Calculations on Pt2Sn3 (space group P6_3/mmc) with r2SCAN meta-GGA yield a mass density of 11.48 g/cc, an energy above the convex hull of competing phases of -6 meV per atom, a cohesive energy (E_coh) of 4.74 eV/atom and a DOS at E_F of 0.30 per eV per atom.

With Meep, on r2SCAN, we obtain for Cs2Au4Cd5 (space group Fmmm) a 193 nm extinction ratio as a wire-grid polarizer of 1.8 dB and a wire-grid polarizer transmittance at 193 nm of 16 %.

With r2SCAN+rVV10, we obtain for Na2GeP2 (space group Ibam) an E_form of -0.38 eV/atom.

With r2SCAN meta-GGA, we obtain for Sc4TaRu5 (space group P4/mmm) a volume of 16.2 Å³ per atom.

Calculations on Sr4Al6WO16 (space group I-43m) with r2SCAN meta-GGA yield a magnetization M of 0.00 μB/atom.

Calculations on the (11-20) surface of LuBiTe3 (space group R3m) with r2SCAN+rVV10 yield an E_surf of 0.71 J/m^2.

Calculations on Sc4MgIn3 (space group Pmma) with r2SCAN+rVV10 yield a mass density of 5.15 g/cc, an energy above the convex hull of competing phases of 24 meV per atom, a cohesive energy (E_coh) of 3.78 eV/atom and a DOS at E_F of 0.48 per eV per atom.

With r2SCAN meta-GGA, we obtain for Sr3Pd2P3(10-10) surface (space group P-62m) an E_surf of 0.83 J/m^2.

With HSE06+D3, we obtain for LiCaCl3 (space group Cmc2_1) a highest Γ-point phonon frequency without LO–TO splitting (HSE06) of 410 cm⁻¹, a strongest IR line intensity normalized to the sum of all IR intensities, calculated with HSE06 of 18 %, a HSE06 I_IR of the most intense line of 217 km/mol per formula unit and a total IR intensity per unit volume (HSE06) of 9.94 km/mol per Å³.

Calculations on Ho2AgO4 (space group Cmce) with r2SCAN meta-GGA yield a volume of 13.4 Å³ per atom.

Calculations on Y4Ti3O12 (space group P1) with r2SCAN meta-GGA yield an elastic shear modulus of 76 GPa and an elastic modulus (E) of 195 GPa.

With r2SCAN meta-GGA, we obtain for Al4SiC4 (space group P63mc) a volume of 11.2 Å³ per atom. In the lab, it shows a volume of 11.20 Å³/atom (298 K, diffraction).

Calculations on the (111) surface of V3Fe3C (space group Fd-3m) with r2SCAN meta-GGA yield an E_surf of 2.43 J/m^2.

Calculations on Zr3GeO (space group Cmcm) with r2SCAN meta-GGA yield a smallest principal value of the phonon-limited resistivity tensor at 300 K of 29.34 μΩ-cm.

Calculations on InGaAsP (space group R3m) with r2SCAN+rVV10 yield an elastic shear modulus of 38 GPa and an elastic modulus (E) of 98 GPa.

Calculations on chalcopyrite CdSiAs2 (space group I-42d) with HSE06 hybrid DFT yield a lattice thermal conductivity along the a axis at 300 K from the Boltzmann transport equation with HSE06 of 8.71 W m-1 K-1, a κ_ph,b (300 K, HSE06 BTE) of 8.71 W m-1 K-1, a HSE06 lattice thermal conductivity κ_lat in the c direction at 300 K from the phonon Boltzmann equation of 7.93 W m-1 K-1, a Λ_50 at 300 K (phonon BTE, HSE06) of 270.7 nm, an average lattice thermal conductivity without isotope scattering at 300 K from the Boltzmann transport equation using HSE06 of 8.57 W m-1 K-1 and a HSE06 four-phonon scattering fraction for heat-carrying modes at 300 K of 13.1 %.

Calculations on MgSc2O4 (space group Fd-3m) with r2SCAN meta-GGA yield a static dielectric constant ε_0 of 13.9.

With HSE06 hybrid DFT, we obtain for hexagonal Sm(OH)3 (remark: 4f levels left out) a calculated bandgap of 5.50 eV.

Calculations on La7Se8 (space group Fm-3m) with r2SCAN+rVV10 yield an E_form of -2.27 eV/atom.

With r2SCAN meta-GGA, we obtain for Mn3Co4Si (space group I4/mmm) an E_p,mid/E_p,max of the three principal plasma energies of 0.96, a solar absorptance α_s (flat surface) of 47 %, a daylight transmittance at a film thickness of 10 nm of 22 %, a LSPR quality factor −ε′/ε″ (λ = 633 nm) of 0.00, an optical reflectance for 633 nm light of 41 % and a polarization-dependent reflectance difference (633 nm) of 0 points.

Calculations on TlTeF5(001) surface (space group Pnma) with r2SCAN+rVV10 yield an E_surf of 0.24 J/m^2.

Calculations on merenskyite (palladium ditelluride) with r2SCAN+rVV10 yield a volume of 24.5 Å³ per atom. Experimentally, PdTe2 (P-3m1) has a volume of 23.90 Å³/atom (113 K, diffraction).

With r2SCANh, we obtain for chalcopyrite silver aluminium sulfide (space group I-42d) an ε_∞ of 5.02, a lowest zone-center optical phonon frequency of 39 cm⁻¹ and a highest Γ-point phonon frequency including LO–TO splitting of 498 cm⁻¹.

With r2SCAN+rVV10, we obtain for MgGa2SiN4 (space group I-42m) a calculated bandgap of 3.32 eV.